{"compound": "LiRb2Cl3", "space_group": "No. 63", "method": "HSE", "calculated energy band gap [eV]": 6.58}
{"compound": "CuNa2P", "space_group": "No. 63", "method": "HSE", "calculated energy band gap [eV]": 1.31}
{"compound": "sodium peroxide", "space_group": "No. 71", "method": "HSE", "calculated energy band gap [eV]": 3.93}
{"compound": "AgLi4F5", "space_group": "No. 12", "method": "HSE", "calculated energy band gap [eV]": 4.75}
{"compound": "CaBa3N2F2", "space_group": "No. 8", "method": "HSE", "calculated energy band gap [eV]": 2.26}
{"compound": "Cr2CdSeS3", "space_group": "No. 44", "method": "HSE", "calculated energy band gap [eV]": 1.74}
{"compound": "MnP-type iron arsenide", "space_group": "No. 62", "method": "r²SCAN", "calculated energy band gap [eV]": 0.00, "experimental value": "band gap = 0 eV (metallic, no gap)"}
{"compound": "ZrSe2S", "space_group": "No. 11", "method": "r2SCAN+rVV10", "calculated energy band gap [eV]": 0.79}
{"compound": "AlAgGeTe4", "space_group": "No. 82", "method": "HSE", "calculated energy band gap [eV]": 1.23}
{"compound": "SrAl2O4", "space_group": "C2", "method": "HSE", "calculated energy band gap [eV]": 5.90, "experimental value": "SrAl2O4 (P21): band gap = 6.5 eV"}
{"compound": "Rb2Te2", "space_group": "No. 55", "method": "HSE", "calculated energy band gap [eV]": 1.64}
{"compound": "K2NaCl3", "space_group": "P-3m1", "method": "HSE", "calculated energy band gap [eV]": 6.54}